DFT results

Calculations on Zr4TaAl3 intermetallic (space group I4/mcm) with r²SCAN yield a shear modulus of 59 GPa and an elastic modulus of 151 GPa.
Calculations on K2Li3GaO4 (potassium lithium gallium oxide) (space group Ibam) with r²SCAN yield a net magnetization of 0.00 μ_B/atom.
With r²SCAN, we obtain for Ta2Mn (space group I4/mmm) a net magnetization of 0.00 μ_B/atom.
Calculations on Hg2GeSiAs4 (space group I-4) with r2SCAN+rVV10 yield a formation energy per atom of -0.01 eV/atom.
With r²SCAN, we obtain for AgSnF6 (silver tin fluoride) (space group P-1) a net magnetization of 0.00 μ_B/atom.
Calculations on CuNbF6 (copper niobium fluoride) (space group R-3) with r2SCAN+rVV10 yield a K_0 of 29 GPa.
With r2SCAN+rVV10, we obtain for HgBiAs (mercury bismuth arsenide) (space group P3m1) a V/N of 27.4 A^3/atom.
With r²SCAN, we obtain for rutile germania (gap: G0W0, wavelength: 589, thickness: 500) a calculated E_P at the smallest direct gap of 0.00 eV.
With r2SCAN+rVV10, we obtain for a (310)-oriented surface of Bi2TiO5 (bismuth titanium oxide) (space group Cmc21) a surface energy of 0.81 J/m2.
With HSE06, we obtain for palmierite-type barium orthophosphate a calculated electronic band gap of 6.99 eV.
Calculations on RaSi (radium silicide) (space group Cmcm) with r²SCAN yield a density of 6.20 g/cm^3, a signed distance to the hull of all other phases (positive above) of 4 meV per atom, a cohesive energy per atom of 3.41 eV/atom and a DOS at E_F of 0.26 per eV per atom.
With diffusion Monte Carlo on cohesion (with LDA's fixed nodes, against r2SCAN+rVV10), we obtain for C4H2O3Cl2 (space group P-1) a DMC correction to the cohesive energy of -0.06 eV/atom.
With r²SCAN, we obtain for a (100)-oriented GaCuOS surface (space group P21/c) an IP of 4.50 eV.
With HSE06, we obtain for Mg6Se5S (space group C2/m) a calculated min. direct gap of 2.91 eV.
With r²SCAN, we obtain for Ti3AlC4 (space group Pm-3m) a shear modulus of 155 GPa and an elastic modulus of 384 GPa.
With HSE06, we obtain for cobalt dititanate (space group Cmcm) a V/N of 11.3 A^3/atom.
Calculations on defect chalcopyrite mercury gallium selenide with r2SCAN+rVV10 yield a formation energy per atom of -0.60 eV/atom.
Calculations on a (100)-oriented surface of TiPtSi (titanium platinum silicide) (space group Pnma) with r²SCAN yield a work function of 3.12 eV.
Calculations on Cs2Mg2Te3 (cesium magnesium telluride) (space group C2/m) with AFQMC on cohesion (against r2SCAN+rVV10) yield an AFQMC correction to the cohesive energy of -0.13 eV/atom.
Calculations on a (10-1)-oriented surface of MoMn2P12 (molybdenum manganese phosphide) (space group C2/c) (non-spin-polarized) with r²SCAN yield a surface energy of 1.18 J/m2.
With r²SCAN, we obtain for the (001) surface of Rb2CoF4 (space group I4/mmm) an IP of 2.99 eV.
Calculations on Fe6AlGe (iron aluminum germanide) (space group P4/mmm) with r²SCAN yield a shear modulus of 66 GPa and an elastic modulus of 175 GPa.
With HSE06, we obtain for AlSiCN (space group Pmn21) a calculated min. direct gap of 4.78 eV.
Calculations on manganese titanate-II with r2SCAN+U yield a largest atomic magnetic moment of 4.16 μB, a μ_0M of 0.00 T and a FM stabilisation energy against the most favourable competing order of -22 meV per magnetic atom. In experiments on MnTiO3 (R3c), the ordered moment is 3.9 μB (for Mn, at 2 K, by neutron diffraction).
With r²SCAN, we obtain for YTiSi (yttrium titanium silicide) (space group F-43m) a shear modulus of 34 GPa and an elastic modulus of 88 GPa.
Calculations on a (101)-oriented surface of LaPdAu intermetallic (space group Cmcm) with r²SCAN yield a surface energy of 0.84 J/m2.
With r2SCAN+rVV10, we obtain for the (114) surface of Tb3Cu4Sn4 (space group Immm) a work function of 4.10 eV.
Calculations on La2PtGe3 (space group P-3m1) with r²SCAN yield a density of 8.23 g/cm^3, a signed distance to the hull of all other phases (positive above) of -35 meV per atom, a cohesive energy per atom of 5.26 eV/atom and a DOS at E_F of 0.36 per eV per atom.
Calculations on a (001)-oriented surface of LiBaN (lithium barium nitride) (space group P42/mmc) with r²SCAN yield a surface energy of 0.58 J/m2.
Calculations on beta-KSiH3 (space group Pnma) with r2SCAN+rVV10 yield a calculated electronic band gap of 2.58 eV.
Calculations on Pr2Co3RuSi4 (praseodymium cobalt ruthenium silicide) (space group P-4m2) with r²SCAN (remark: 4f moments left out; the magnetic order is undecided) yield a net magnetization of 0.00 μ_B/atom.
Calculations on MnCo5 intermetallic (space group P-62m) with r²SCAN yield a density of 8.60 g/cm^3, a signed distance to the hull of all other phases (positive above) of 160 meV per atom, a cohesive energy per atom of 4.39 eV/atom and a DOS at E_F of 0.71 per eV per atom.